Calculated properties

LDA gives an anatase-type tin(IV) oxide(100) slab (4.0 Å film) a surface energy of 1.11 J m-2.

PBEsol gives MgGeAs2 (I-42d) a maximum zone-centre phonon frequency ω_max of the modelled cell of 289.4 cm⁻¹.

PBE+D3(BJ) gives a neutral Te vacancy (site 4 of 6) in BiSb3Te6 (Cm) (30-atom cell) an average displacement of first-nearest-neighbor atoms away from the defect site of -0.147 angstrom and a maximum host-atom displacement Δr_max of 0.169 angstrom.

SCAN gives a two-dimensional crystal of 3R-tantalum disulphide (4 layers) an electron work function of 6.13 eV. Experiment gives TaS2 (P63/mmc) a work function of 5.6 eV.

PBE predicts that a (001) slab of osbornite (titanium(III) nitride) (4.2 Å film) has a surface energy of 1.32 J m-2.

PET-OMat-S (machine-learned potential) predicts that CaGa2C2 (P2/m) (remark: without LO-TO splitting) has an ω_max(Γ) of 772 cm⁻¹.

LAK gives an ordered CdS0.5Se0.5(11-20) slab (P3m1, trigonal) (4.2 Å film) an E_vac − E_CBM of 3.60 eV.

vdW-DF-cx gives a Ga2NP(11-20) slab (R3m, rhombohedral) (7.0 Å film) a valence band maximum below the vacuum level of 5.20 eV.

PBEsol gives a TiW5(010) slab (Cmmm, orthorhombic) (13.5 Å film) (remark: doubtful: it includes the strain energy of another functional's geometry) a surface energy of 3.52 J m-2.

r2SCAN gives NiCuAl2 (P4/mmm, tetragonal) (remark: doubtful: it includes the strain energy of another functional's geometry) a formation energy of -0.47 eV per atom.

LDA gives a TiCu(110) slab (P4/mmm, tetragonal) (7.4 Å film) a calculated bandgap energy of 0.00 eV.

PBEsol predicts that CsRbZrCl6 (F-43m, cubic) has a calculated bandgap energy of 3.58 eV.